DFT results

crystal; symmetry; case; theory; remark; result; measured
rhombohedral Mg3GaAlO6; R3m, #160; Cl_O (site 4 of 6), substituted fraction x = 1/24; SevenNet-l3i5 (machine-learned potential); -; substitution energy E_sub 6.36 eV; -
(110)-oriented orthorhombic SnSSe surface; Imma, #74; film thickness 10.6 Å; PBEsol; -; calculated energy gap 0.51 eV; SnSSe (alloy, P-3m1): band gap 1.59 eV (nanostructure, diffuse reflectance)
(11-20)-oriented hexagonal AgCu2Sn surface; P-6m2, #187; film thickness 6.1 Å; LDA; doubtful: the cells may differ in a second way, such as a distortion that only some of them made, so their differences needn't come from the stated change; electronic density of states near the Fermi level (within about 0.2 eV) 0.463 states/eV per atom; -
(110)-oriented triclinic ordered Sb2Se1.5Te1.5 surface; P-1, #2; film thickness 10.5 Å; PBEsol; -; "nearest-neighbor distance averaged over all atoms 2.791 Å; minimum nearest-neighbour distance 2.623 Å"; -